Within PET-OMat-S+D3(BJ) (machine-learned potential), Br12Cs4Pb3Sn in Im-3m is found to have a B_0 of 21 GPa.
Within PBE, a neutral missing F atom (next to 2 Mg and 1 Zn) in ordered Mg0.5Zn0.5F2 in Cmmm (under -2% of biaxial strain in the (001) plane ({001} on the underlying tetragonal axes), 24-atom cell, from the pure elements) is found to have a formation energy E_f of 5.81 eV.
Within LDA, a neutral missing Sb atom in breithauptite (nickel monoantimonide) in P63/mmc (48-atom cell) is found to have an electronic density of states near the Fermi level (within about 0.4 eV) of 0.622 states/eV per atom.
ordered YTa0.5Nb0.5O4 in C2 was studied in PBEsol, where its electron effective mass equals 2.97 m₀.
When bulk Ga2O3 (β, C2/m) is measured, the smallest direct gap is 4.9 eV (ARPES). monoclinic gallia (100) (12.1 Å film) was studied in HSE06@PBE, where its calculated direct band gap equals 3.653 eV.
Neutral antisite Rh on the Na sublattice in O3-NaO2Rh in R-3m (under -3% of biaxial strain in the (0001) plane, 28-atom cell, from the pure elements) was studied in r2SCAN (remark: doubtful: it includes the strain energy of another functional's geometry), where its formation energy E_f equals 4.69 eV.
Within vdW-DF-C09, a neutral missing Ta atom in M'-yttrium orthotantalate (24-atom cell) is found to have a total spin magnetic moment of the cell of 5 Bohr magnetons and a maximum site-projected spin moment of 1.038 Bohr magnetons.
The (010) surface of GeSi2N4 in P21/m (7.4 Å film) was studied in PBEsol+D3 (remark: doubtful: it includes the strain energy of another functional's geometry), where its surface formation energy equals 2.87 J/m².
Within WC, Cd substituting for In in Nb2InC MAX phase in P63/mmc (25% Cd) is found to have an electronic density of states near the Fermi level (within about 0.4 eV) of 0.426 states/eV per atom.
Within r2SCAN+D3(BJ)-ATM, a neutral missing H atom in ordered Rb1.5K0.5HF in I4/mmm (32-atom cell) is found to have a calculated max. energy gap near E_F of 2.246 eV and a calculated energy gap between occupied and unoccupied states of 1.046 eV.
Within rVV10, a 2D sheet of ordered FePS1.5Se1.5 in Cm (1 layer) (remark: doubtful) is found to have a vacuum work function of 5.22 eV.
A neutral missing S atom in MoSSe in Pnma (24-atom cell, from the pure elements) was studied in rVV10, where its formation energy E_f equals 3.26 eV.
Within PBE, YScIn2N4 in C2/m is found to have an elastic-constant Debye temperature T_D of 507.8 K.
NaLi3Cl4 in Pm-3m was studied in PET-OMat-S (machine-learned potential), where its maximum zone-centre phonon frequency ω_max of the modelled cell equals 265.4 cm-1 and its excess enthalpy over a mechanical mixture of Fm-3m NaCl and Fm-3m LiCl equals 32.20 meV atom⁻¹.
Within PBE, N2ScY (110) in P4/mmm (7.0 Å film) is found to have an ionization energy of 3.09 eV.
Within optB88-vdW, ordered HfS0.5Se1.5 in C2/m (remark: doubtful: it includes the strain energy of another functional's geometry) is found to have an enthalpy of formation of -1.55 eV atom⁻¹.
In experiments on Ca3GeO (Pm-3m), the volume is 21.14 Å³/atom (diffraction). Within PBEsol, Ca3GeO in Imma is found to have a mean atomic volume of 20.5 Å^3/atom.
Within PBE+D3(BJ), In-site Cd (next to 1 In and 3 Se) in ordered InSe0.5S0.5 in P63mc (1 in 16) is found to have a unit-cell parameter a of 3.968 angstrom, a c lattice constant of 16.17 angstrom, a doped-site bond distance d_avg, averaged over the 4 nearest neighbours of 2.658 angstrom and a per-atom volume change ΔV/V_0 of -0.392 %.
Within PBEsol, CoNi2Si6 in Immm is found to have an electronic density of states near the Fermi level (within about 0.4 eV) of 0.172 states/eV per atom.
Within PBE, neutral antisite Ta on the Nb sublattice in Nb2Ru9Ta in P4/mmm (24-atom cell) is found to have an electronic density of states near the Fermi level (within about 0.4 eV) of 1.141 states/eV per atom.
As measured, MoWS4 (alloy, P63/mmc) has a band gap of 1.4 eV (photoluminescence at ambient conditions). Within GFN1-xTB (tight binding), MoWS4 in P-6m2 (remark: doubtful: it relaxed to a cell whose proportions differ from the given one's by over 8%) is found to have a calculated max. energy gap near E_F of 0.931 eV and a calculated energy gap between occupied and unoccupied states of 0.931 eV.
Within LAK, the (010) surface of CaMgC4 in Cm (7.4 Å film) is found to have a calculated energy band gap of 3.34 eV.
The (100) surface of SnGeO4 in P-421m (6.9 Å film) was studied in LDA, where its calculated direct band gap equals 1.677 eV.
Within PBEsol, fcc cobalt metal (111) (8.0 Å film) is found to have a mean nearest-neighbour distance of 2.394 angstrom, a geometric slab thickness excluding atomic radii of 5.915 angstrom and a smallest interatomic separation of 2.394 angstrom.